| Compound | Space group | Case | Method | Volume [Å³/atom] | lab value |
|---|---|---|---|---|---|
| C8H8Br4 | P21/c | - | PET-OMat-S+D3(BJ) (machine-learned potential) | 13.1 | volume 13.40 Å³/atom (173 K, diffraction) |
| Y4BiS3 | I4/mmm | - | r2SCAN+SOC | 23.9 | - |
| Sc2PdSi2 | C2/m | -1.2% uniaxial strain along [001] | DFT-HSE06 | 17.1 | - |
| ScBi3Sb2Te9 | P3m1 | - | rev-vdW-DF2 | 33.2 | - |
| FeNiAl2 | P4/mmm | - | DFT-HSE06 | 11.5 | - |
| Hf3S4Te2 | C2/m | - | rVV10 | 26.8 | - |
| BaSrMgH6 | P3m1 | - | N12 | 12.6 | - |
| Cd2Hg4S3Se3 | Cm | - | DFT-r2SCAN | 27.6 | - |
| PbCdSn2Se4 | P2 | - | PET-MAD-S 1.6 (machine-learned potential) | 27.2 | - |
| AgCu2Ru5 | Cm | - | DFT-HSE06 | 13.5 | - |
| ZnSe | - | started as zinc blende | DFT-PBEsol | 22.4 | volume 22.76 Å³/atom (diffraction) |
| RuO4 | I-42m | - | r2SCAN+D3(BJ) | 14.8 | - |
| Cu3CdHfO6 | R3m | - | DFT-r2SCAN | 12.9 | - |
| Mg8SSe7 | P3m1 | -1.5% biaxial strain in the (0001) plane | PET-OMat-S (machine-learned potential) | 26.0 | - |
| Ge2ZrSnO6 | Pm | - | DFT-PBEsol | 13.7 | - |
| LaCrC2 | Amm2 | at 2 GPa | DFT-PBEsol | 13.9 | - |
| Al6N2P3As | P3m1 | - | DFT-PBEsol | 17.2 | - |
| Ge5STe4 | R-3m | - | DFT-r2SCAN | 25.1 | - |
| VTi2 | Fd-3m | - | DFT-PBEsol | 15.7 | - |
| PdSnSe4 | P21/c | - | DFT (LDA) | 22.6 | - |
| Ta6FeBi2 | P-62m | - | AM05 | 18.3 | - |
| CoRuCu10 | Pm | - | DFT-PBEsol | 11.5 | - |
| BaLuP2O8 | P-3m1 | +1% biaxial strain in the (0001) plane | r2SCAN+D4 | 15.7 | - |
| W5As4 | I4/m | - | DFT-r2SCAN | 17.0 | - |
| ZrSi2 | P6222 | - | r2SCAN+SOC | 16.6 | ZrSi2 (Cmcm): volume 16.71 Å³/atom (diffraction) |
| Ag4TeF2 | I4/mmm | - | HSE06+D3 | 24.1 | - |
| Fe3In | P63/mmc | spins parallel | DFT-r2SCAN | 14.2 | - |
| CoPd4Ni2Cu | P4mm | - | DFT-PBEsol | 12.7 | - |
| SiSe2 | Ibam | at 4 GPa | HSE06+D3 | 23.7 | SiSe2 (Ibam) at ambient pressure: volume 28.28 Å³/atom (diffraction) |
| Be3Zn3S4Te2 | P3m1 | +0.75% biaxial strain in the (0001) plane | DFT-HSE06 | 20.0 | - |
| Li2SnF6 | P321 | +2% biaxial strain in the (10-10) plane | DFT-r2SCAN | 11.6 | - |
| ScHf2VC4 | P2/m | -1.5% biaxial strain in the (010) plane | SevenNet-0 (machine-learned potential) | 11.5 | - |